LiPdSn<sub>2</sub> (space group Fm-3m) | r2SCAN meta-GGA | average volume per atom 19.1 Å^3/atom
aluminum bismuth iron oxide (AlBi2FeO6) (space group R3), at p = 20 GPa | DFT (PBEsol) | average volume per atom 9.9 Å^3/atom
ordered InSe<sub>0.5</sub>S<sub>0.5</sub> (space group P-6m2), +0.75% biaxial strain in the (0001) plane | PBE+D3(BJ) | E<sub>strain</sub> 0.755 meV per atom | half-trace of the in-plane stress tensor (compression negative) 0.591 GPa
ZrTi3O8 (space group Immm) | r2SCAN meta-GGA | orientationally averaged effective hole mass (harmonic average) 2.169 m0
Be<sub>12</sub>Mn (space group I4/mmm), on the lattice of Be12Ti | DFT (PBE) | magnetization M 0.12 μ_B/atom
R-Nb<sub>2</sub>O<sub>5</sub> | HSE06@PBE (remark: doubtful: the result may owe much to the strain of another method's geometry) | computed energy gap 4.36 eV [measured: Nb2O5 (phase not stated): band gap 3.49 eV]
NbTa<sub>2</sub>O<sub>6</sub> (space group P-3m1), -2.4% biaxial strain in the (0001) plane | DFT (PBE) | average volume per atom 10.3 Å^3/atom
ordered Hf<sub>0.5</sub>Ti<sub>0.5</sub>Cl<sub>4</sub> (space group P2) | PBE+D3(BJ) | average volume per atom 26.1 Å^3/atom
SrAl2HfO6 (space group Imm2) | SevenNet-0+D3(BJ) (machine-learned potential) | average volume per atom 10.3 Å^3/atom
Hf2GaAl (space group Cmmm) | DFT (PBE) | DOS within ~0.2 eV of E<sub>F</sub> 0.718 states/eV per atom | ⟨v<sub>F</sub>⟩ 4.457 10⁵ m/s | Hill-averaged shear modulus G<sub>H</sub> 58.69 GPa | Hill Young's modulus E<sub>H</sub> 149.8 GPa | Poisson's ratio (Hill) 0.276 | longitudinal sound velocity v<sub>l</sub> (polycrystalline) 4.330 km s⁻¹
MnFePt<sub>6</sub> (space group P4/mmm) | r2SCAN meta-GGA | magnetization M 1.18 μ_B/atom
TaNbO<sub>5</sub> (space group Pmc2<sub>1</sub>), -1.5% biaxial strain in the (010) plane | HSE06@PBE | computed minimum direct energy gap 4.740 eV
CeRu2Si2 (space group I4/mmm), -1% biaxial strain in the (001) plane | DFT (PBEsol) | average volume per atom 16.4 Å^3/atom [measured: unstrained CeRu2Si2 (I4/mmm): volume 17.15 Å³/atom (diffraction)]
Th2ZnN3 (space group Immm) | TPSS | computed energy gap 0.00 eV
CaZn<sub>2</sub>Ga<sub>2</sub> (space group P4/nmm) | PET-OMAD-S (machine-learned potential) | average volume per atom 18.4 Å^3/atom
PtCdSb<sub>3</sub> (space group I4mm) | r2SCAN meta-GGA (remark: doubtful: it includes the strain energy of another functional's geometry) | formation energy 0.10 eV per atom
hcp Co | DFT (PBE) | average volume per atom 10.9 Å^3/atom [measured: volume 11.08 Å³/atom (diffraction)]
Ga3PAs2 (space group Pmm2), +2% biaxial strain in the (100) plane | DFT (PBEsol) | computed energy gap 0.44 eV
In<sub>4</sub>TeSe<sub>2</sub>S (space group Cm) | MACE-MPA-0 (machine-learned potential) | average volume per atom 30.4 Å^3/atom
HfSnO<sub>4</sub> (space group Cmmm), -0.5% uniaxial strain along [010] | PET-MAD-S 1.6 (machine-learned potential) | average volume per atom 12.3 Å^3/atom
LuCuSn (space group P6<sub>3</sub>mc), -0.8% biaxial strain in the (10-10) plane | DFT (PBEsol) | average volume per atom 19.6 Å^3/atom
GaTe, nanosheet, +2.4% biaxial strain in its plane | DFT-LDA | lowest q = 0 optical phonon frequency ν<sub>opt</sub> (minus sign if imaginary) 42.65 cm⁻¹
rock-salt LaAs | PBE+D3(BJ) | average volume per atom 28.9 Å^3/atom [measured: volume 29.09 Å³/atom (diffraction)]
B3P2Sb (space group Cmc21) | HSE06 hybrid DFT | computed minimum direct energy gap 1.258 eV
Ga<sub>6</sub>P<sub>5</sub>As (space group C222) | DFT-LDA | orientationally averaged effective hole mass (harmonic average) 0.179 m0
Mg<sub>3</sub>CdZn<sub>2</sub>O<sub>6</sub> (space group Cm), -3% uniaxial strain along [010] | DFT (PBEsol) (remark: doubtful: the differences between the cells may be largely numerical noise or rounding) | orientationally averaged effective hole mass (harmonic average) 0.915 m0
GeSnSTe (space group P4/mmm), at 1 GPa | r2SCAN meta-GGA | average volume per atom 25.5 Å^3/atom
ST12 C | PET-OMat-S (machine-learned potential) | average volume per atom 5.7 Å^3/atom [measured: C (Fd-3m): volume 5.67 Å³/atom (diffraction)]
GeSiP2 (space group P3m1), at 2 GPa | rVV10 | orientationally averaged effective hole mass (harmonic average) 0.377 m0
ordered Mg<sub>0.25</sub>Zn<sub>0.75</sub>O (space group P3m1) | DFT (PBEsol) | lowest q = 0 optical phonon frequency ν<sub>opt</sub> (minus sign if imaginary) 77.53 cm⁻¹
3C-SiC (space group F-43m), -1% biaxial strain in the (111) plane | r2SCAN meta-GGA | computed minimum direct energy gap 5.024 eV [measured: unstrained SiC (cubic, F-43m): smallest direct gap 6.0 eV (300 K)]
ordered In<sub>0.5</sub>Ga<sub>0.5</sub>As (space group Cm), -3% biaxial strain in the (001) plane | DFT (PBEsol) | largest In–ligand distance in the first coordination shell 2.644 Å | perpendicular strain ε<sub>⊥</sub> along the (001) normal 2.050 %